Calculated properties

We ran r2SCAN+D3(BJ) on C6HF5O (space group #9) ([100] axis strained uniaxially by -1%) and found that its longest distance from O to its first shell of neighbours is 0.975 Å and its mean transverse strain is 0.356 %. We ran DFT-PBEsol on Cr4Al3 (space group I4/mmm) and found that its volume is 12.5 Å³ per atom. We ran PET-MAD-S 1.6+D3(BJ) (machine-learned potential) on AgCd2InS4 (space group I-42m) (remark: without LO-TO splitting) and found that its highest zone-center phonon frequency is 314 cm⁻¹. We ran WC on PtCu5Al4 (space group #156) (-1.2% (0001) biaxial strain) (remark: doubtful) and found that its density of states within about 0.2 eV of the Fermi level is 0.288 states/eV per atom. When triclinic Mg2V2O7 ([010] axis strained uniaxially by -1%) is calculated with SevenNet-0 (machine-learned potential), the volume is 12.6 Å³ per atom. In the lab, unstrained Mg2V2O7 (P-1) shows a volume of 12.13 Å³/atom (diffraction). When Pd5Cu3 (space group #193) is calculated with r2SCAN+D3(BJ)-ATM, the formation energy is 0.04 eV per atom. We ran vdW-DF2 on IrSi4O10 (space group P4/ncc) and found that its net magnetic moment is 0.20 μB per atom. When AgZnGaS3 (space group #8) ((001) in-plane biaxial strain of +2%, no out-of-plane cell relaxation) is calculated with HLE17, the theoretical band gap is 1.49 eV.